gamma-indium monoselenide in R3m by PBE+D3 => theoretical band gap 0.28 eV [measured: band gap 1.32 eV (rhombohedral, indirect)]
rutile TiO2 in P42/mnm, (110) surface, 9.7 Å film by r²SCANh => theoretical band gap 2.58 eV [measured: bulk TiO2 (rutile, P42/mnm): band gap 3.0 eV (bulk)]
alpha-silver(II) fluoride, atomically thin sheet, 1 layer by PBE+D3 => theoretical band gap 0.00 eV [measured: bulk AgF2 (alpha-AgF2, Pbca): band gap 2.2 eV (ceramic, spectroscopic ellipsometry)]
Cs2PdHgI3Cl3 in Fmm2 by HSE06@PBE => theoretical band gap 2.30 eV
cubic sodium platinum hydride (Na2PtH6) in Fm-3m by HSE06@PBE => theoretical band gap 4.48 eV
vacancy-ordered double perovskite cesium hexachloroplumbate(IV) by PBEsol => theoretical band gap 1.40 eV
hübnerite (manganese tungstate), (0 0 1) surface plane, 10.0 Å film by PBEsol => theoretical band gap 0.87 eV
Ti in Fm-3m, (110) surface, 17.2 Å film by PBEsol => theoretical band gap 0.00 eV [measured: bulk Ti (P63/mmc): band gap 0 eV (a metal, no gap)]